Simulation summary

formula & symmetry & system & theory & volume [Å³/atom] & expt. \\
\hline
B$_4$N$_3$P & P3m1 & - & DFT (PBEsol) & 7.1 & - \\
CoCuSi$_4$ & R-3m & (0001) plane strained biaxially by +1.5% & PET-MAD-S 1.6 (machine-learned potential) & 13.7 & - \\
MgZnO2 & R-3m & +0.8% biaxial strain in the (0001) plane & MACE-MPA-0 (machine-learned potential) & 10.0 & - \\
PbGe9 & Cm & - & DFT (PBEsol) & 24.7 & - \\
cubic palladium disulfide & - & - & rVV10 & 18.1 & PdS2 (Pbca): volume = 18.99 Å³/atom (diffraction) \\
titanium aluminide & P-6m2 & (0001) plane strained biaxially by -3% & DFT (PBE) & 16.0 & - \\
brownmillerite-type Sr$_2$Fe$_2$O$_5$ & Ima2 & magnetic ordering: ferromagnetic & DFT (PBE) & 13.6 & Sr2Fe2O5 (Ima2): volume = 13.57 Å³/atom (diffraction) \\
HfZrVNb$_2$N$_5$ & Imm2 & - & SevenNet-l3i5 (machine-learned potential) & 11.0 & - \\